orthorhombic AlAsInP (No. 25) | PET-OMat-S (machine-learned potential) | ΔHf -0.37 eV per atom
Ti2Pt2GeSi (R3m), +2% biaxial strain in the (11-20) plane, other dimensions held | PW91 (remark: doubtful) | electron effective mass 0.54 m₀
MoSe₄W, freestanding sheet, +1.5% uniaxial strain in its plane, at right angles to a shortest lattice vector, other dimensions held | Stillinger-Weber (force field) (remark: without LO-TO splitting) | highest-frequency Γ mode without LO–TO splitting 391 cm^-1
8H-ZnS (P63mc), at 2 GPa | DFT-PBEsol | electron effective mass 0.18 m₀ [measured: ZnS (F-43m) at ambient pressure: electron mass 0.2 m_e (infrared cyclotron resonance in pulsed fields)]
MgPbZr2O6 (Pmm2) | DFT-PBEsol | cell volume per atom 14.2 Å3/atom
rhombohedral C₂K₂O₆Sr (No. 166) | MACE-MPA-0 (machine-learned potential) (remark: without LO-TO splitting) | highest-frequency Γ mode without LO–TO splitting 1371 cm^-1
orthorhombic Ca₂Cu₂O₅V (No. 65) | PBE+U | net magnetization 0.00 μB/atom
CoPdGe2 (P21) | DFT (LDA) | cell volume per atom 13.5 Å3/atom
tetragonal CdO₂Sn (No. 129), at 4.5 GPa | DFT-PBEsol | cell volume per atom 18.3 Å3/atom
cubic O₃SnSr (No. 221) | DFT-PBEsol | unit-cell parameter a 4.066 Å | D_calc 6.283 g/cm3 | mean distance to the closest neighbouring atom 2.201 Å [measured: O3SnSr (perovskite, Pnma): density 6.434 g/cm³ (from unit-cell volume)]
tetragonal GeIr₂PdSi₂ (No. 99), at 4 GPa | DFT-PBE | N(E) within ~0.4 eV of EF 0.495 states/eV per atom
Cs6OCl4 (R-3c), -1% uniaxial strain along [0001] | DFT-PBEsol | electron effective mass 0.39 m₀
InTaCl8 (P2), +1.5% biaxial strain in the (010) plane | PBE+D3(BJ) | energy relative to the unstrained structure 0.445 meV/atom | ⟨σ∥⟩ (tension positive) 0.259 GPa
Na2Se (P63/mmc), on the lattice of Na2S | GW (G0W0@PBE) | theoretical smallest valence-to-conduction band gap at the same k-point 2.853 eV
rock-salt GaN (No. 225), +1.6% uniaxial strain along [111] | DFT-PBE (remark: doubtful: the gap is so narrow that the bands may be inverted) | electron effective mass 0.22 m₀ [measured: unstrained GaN (phase not stated): electron mass 0.2 m_e (isotropic, conduction band minimum)]
Ga2Al3As5 (R3m) | rSCAN | directionally averaged hole effective mass (harmonic mean) 0.211 m₀
SSeSn, freestanding sheet | hybrid DFT (HSE06) | theoretical smallest valence-to-conduction band gap at the same k-point 2.092 eV
trigonal Al₂As₃In (No. 156) | GW (G0W0@LDA) | theoretical band gap Eg 1.18 eV
Cu2Al3 (P-3m1), -0.8% biaxial strain in the (0001) plane | PET-OMat-S (machine-learned potential) | cell volume per atom 14.7 Å3/atom
trigonal Al₄In₂NSb₅ (No. 156), at 3 GPa | DFT-PBEsol | cell volume per atom 26.2 Å3/atom
orthorhombic HfN₄TiZr₂ (No. 25) | DFT (LDA) | cell volume per atom 10.9 Å3/atom
tetragonal AlF₄K (No. 119) | HSE03 | theoretical band gap Eg 8.31 eV
Ta4Co7Cu (C2/m), +1% biaxial strain in the (100) plane | SCAN | N(E) within ~0.4 eV of EF 1.173 states/eV per atom | energy relative to the unstrained structure 4.577 meV/atom | ⟨σ∥⟩ (tension positive) 4.862 GPa
trigonal O₆STiY (No. 149) | MACE-MPA-0 (machine-learned potential) | lowest optical phonon frequency at Γ (imaginary shown as negative) 124.5 cm^-1